DFT results

Task: estimate the PBE result for orthorhombic Nd3CoGe2 (Pnma, orthorhombic).
Answer: formation energy from the elements -0.66 eV per atom

Task: estimate the PBE result for MgCd2S3 (I-4m2).
Answer: static εr 8.8

Task: estimate the PBE+SOC result for fluorite-type PtSn2 (Fm-3m, cubic) ((001) plane strained biaxially by -2.4%).
Answer: electronic density of states near the Fermi level (within about 0.2 eV) 0.336 states/eV per atom and average Fermi velocity 8.308 10⁵ m/s

Task: estimate the PBEsol result for MgAl2SnO6 (R32).
Answer: formation energy from the elements -2.53 eV per atom

Q: What does PET-MAD-S 1.6 (machine-learned potential) give for FeB-type HfSi (Pnma) (-3% biaxial strain in the (001) plane)?
A: The mean atomic volume is 16.2 A^3/atom.
Experiment gives unstrained HfSi (Pnma) a volume of 16.97 Å³/atom (diffraction).

Q: What does PBEsol give for wurtzite cadmium selenide?
A: The elastic stiffness c33 is 83.83 GPa, the elastic stiffness c44 is 13.03 GPa, the Poisson's ratio (Voigt–Reuss–Hill average) is 0.369, the longitudinal sound velocity vl (polycrystalline) is 3.587 km s⁻¹, the transverse wave speed cT in a polycrystalline solid is 1.634 km s⁻¹ and the θD from the mean sound velocity is 180.6 K.
When it is measured, the C33 is 83.6 GPa (hexagonal, single crystal, constant electric field), the C44 is 13 GPa, the Poisson's ratio is 0.37, the longitudinal speed of sound is 3.63 km/s, the transverse speed of sound is 1.54 km/s (single crystal, 300 K, piezoelectrically active shear mode) and the Debye temperature is 180 K.

Task: estimate the PBE result for CuPt-ordered InGaSb2 (R3m) (+2% uniaxial strain along [0001], other dimensions held).
Answer: strain-induced change in total energy 3.146 meV per atom and uniaxial normal stress (compression negative) 1.555 GPa

Task: estimate the SevenNet-l3i5 (machine-learned potential) result for cubic Cu4NBr (P-43m, cubic).
Answer: formation energy from the elements 0.45 eV per atom

Q: What does PBE+D3(BJ) give for AlPN2 (P-6m2)?
A: The electronic density of states near the Fermi level (within about 0.2 eV) is 0.383 states/eV per atom.

Q: What does PBEsol give for tetragonal Sr2TiNbO6 (P4/mmm, tetragonal)?
A: The lattice constant a is 3.963 Å, the lattice constant c is 7.916 Å, the crystal density is 5.502 g/cc, the average nearest-neighbor distance is 2.124 Å, the minimum first-shell coordination distance d_min of Nb is 1.982 Å and the largest Nb–ligand distance in the first coordination shell is 1.992 Å.

Task: estimate the AM05 result for monoclinic InAuS3 (Cc, monoclinic) (+1.5% biaxial (001) strain at constant perpendicular cell length).
Answer: electron band mass 0.77 m₀

Task: estimate the PBEsol result for chalcopyrite silver gallium telluride.
Answer: mean atomic volume 29.8 A^3/atom
Experiment gives AgGaTe2 (I-42d) a volume of 29.51 Å³/atom (diffraction).

Q: What does MEAM (force field) give for orthorhombic Mn2CoNi (Pmmm, orthorhombic) ((010) plane strained biaxially by +1.2%)?
A: The mean atomic volume is 11.6 A^3/atom.

Task: estimate the PBE result for ScInGa2N4 (Pm) (+4.5% uniaxial strain along [100]).
Answer: mean atomic volume 13.7 A^3/atom

Task: estimate the GFN1-xTB (tight binding) result for GeSi5 (Pmma) (-0.8% uniaxial strain along [010]).
Answer: directional harmonic mean hole mass ⟨1/mh*⟩⁻¹ 0.281 m₀, strain-induced change in total energy 0.542 meV per atom and uniaxial normal stress (compression negative) -0.970 GPa

Task: estimate the PBEsol result for cubic Sr2ZrPbO6 (Fm-3m, cubic).
Answer: lowest optical-branch frequency at the BZ center (negative for an imaginary mode) -188.3 cm^-1, mean high-frequency relative permittivity 4.809, n_avg (long-wavelength limit, mean over directions) 2.193 and Δn (ne − no) 0.000